First-principles data

HSE06 run on ErVO4 (erbium orthovanadate) (space group I4_1/amd) finished: C33 = 336 GPa, C44 = 51.7 GPa, C66 = 21.7 GPa; vs experiment: C33 = 313 GPa (Brillouin scattering), C44 = 50.1 GPa (Brillouin scattering), C66 = 17.7 GPa (Brillouin scattering)
BEEF-vdW run on W10O29 (space group P2/m) finished: ΔEf = -2.14 eV/atom; vs experiment: formation enthalpy = -16200 kJ/mol for W20O58, or -2.15 eV/atom (monoclinic)
MS2 run on LaVI5O16 (space group P21/c) finished: magnetization M = 0.04 μB per atom
PBEsol run on spinel CuV2S4 finished: a = 9.657 Å; vs experiment: a = 9.824 Å (spinel)
LDA, Reuss's bound, as under hydrostatic pressure run on Li2B4O7 (LTB) (space group I4_1cd) finished: K0 = 38 GPa
BLYP run on Cr2O3 (chromium(III) oxide) (space group R-3c) (remark: without LO-TO splitting) finished: top zone-centre optical mode = 599 cm⁻¹
r²SCANh run on orthorhombic barium bromide (space group Pnma), after r2SCAN+rVV10 structural relaxation finished: calculated band gap Eg = 5.37 eV
RPBE run on matlockite-type strontium chlorofluoride (space group P4/nmm) finished: atomic volume = 21.7 A^3/atom; vs experiment: volume = 19.74 Å³/atom (diffraction)